Calculations on Co1 Na2 O3 (Cmc21) with r2SCAN yield a V/N of 14.0 Å^3/atom. With r²SCAN+rVV10, we obtain for Be1 O5 Si2 (C2/m) a V/N of 12.4 Å^3/atom. Calculations on ZnNi4NbO8 (R3m) with r²SCAN+U yield a V/N of 10.7 Å^3/atom. With r2SCAN, we obtain for Mo2 N3 Y1 (P21/c) a V/N of 12.2 Å^3/atom. Calculations on Hf2 N4 V1 (C2/m) with r2SCAN yield a V/N of 12.6 Å^3/atom. With r2SCAN, we obtain for Ca3TiOS4 (P-1) a V/N of 21.1 Å^3/atom. With r²SCAN+rVV10, we obtain for Y2ZrGeTe6 (Fdd2) a V/N of 32.9 Å^3/atom. With r²SCAN+rVV10, we obtain for Ca3IrO5 (Pnnm) a V/N of 12.5 Å^3/atom. With r²SCAN+rVV10, we obtain for F7 La1 Ru1 (P212121) a V/N of 12.1 Å^3/atom. With r2SCAN, we obtain for Si2 V1 W1 (Cmme) a V/N of 13.5 Å^3/atom. Calculations on As3 N4 O4 Sb1 Th8 (P3m1) with r²SCAN+rVV10 yield a V/N of 20.2 Å^3/atom. Calculations on Cu5Se3 (P-3m1) with r²SCAN+rVV10 yield a V/N of 17.0 Å^3/atom. Calculations on Fe1 Ge1 (I-4m2) with r2SCAN yield a V/N of 15.2 Å^3/atom. As measured, Fe1 Ge1 (P213) has a volume of 12.89 Å³/atom (diffraction). With r2SCAN, we obtain for W3OsC4 (P-6m2) a V/N of 10.3 Å^3/atom. With r2SCAN, we obtain for N3 Ta5 (P31m) a V/N of 12.7 Å^3/atom. Calculations on Ge1 Pd1 V1 (Pnma) with r2SCAN yield a V/N of 15.2 Å^3/atom. With r²SCAN+rVV10, we obtain for Ge1 Pa2 Te1 (R-3m) a V/N of 26.5 Å^3/atom. Calculations on As1 Cu1 In1 O5 (P4/nmm) with r²SCAN+rVV10 yield a V/N of 12.8 Å^3/atom. Calculations on alpha-quartz GeO2 (P3121) with r2SCAN yield a V/N of 13.6 Å^3/atom. In experiments on it, the volume is 13.53 Å³/atom (diffraction). Calculations on Co1 H1 Li1 O5 P1 (P-1) with r²SCAN+U yield a V/N of 8.8 Å^3/atom. Calculations on Mg2 N4 Si1 Zn2 (Pbca) with r2SCAN yield a V/N of 11.8 Å^3/atom. With HSE06, we obtain for Mg1 O4 Si1 V1 (Imma) a V/N of 9.7 Å^3/atom. With r²SCAN+rVV10, we obtain for Be1 Hg1 Se2 (P42/m) a V/N of 26.9 Å^3/atom. With r²SCANh, we obtain for Ge1 O6 Tc2 (P42/mnm) a V/N of 10.4 Å^3/atom. Calculations on O6 S1 Sr3 (I41/amd) with r2SCAN yield a V/N of 20.2 Å^3/atom. With r2SCAN, we obtain for IrCuSi2 (P21/m) a V/N of 14.0 Å^3/atom. Calculations on Bi4 Ga1 Y1 Zn3 (P1) with r²SCAN+rVV10 yield a V/N of 25.7 Å^3/atom. With r²SCANh, we obtain for O5 V2 (Pnma) a V/N of 12.8 Å^3/atom. When O5 V2 (Pmmn) is measured, the volume is 12.65 Å³/atom (diffraction). With r2SCAN, we obtain for Au1 Ga2 In1 O6 (I4/mcm) a V/N of 11.0 Å^3/atom. Calculations on C2 O10 Sb2 Sn2 (C2/m) with r²SCAN+U+rVV10 yield a V/N of 14.1 Å^3/atom. With r²SCAN+rVV10, we obtain for CuInAlTe4 (P21/m) a V/N of 30.1 Å^3/atom. With r2SCAN, we obtain for Ir1 Ru2 V1 (Cmcm) a V/N of 13.6 Å^3/atom.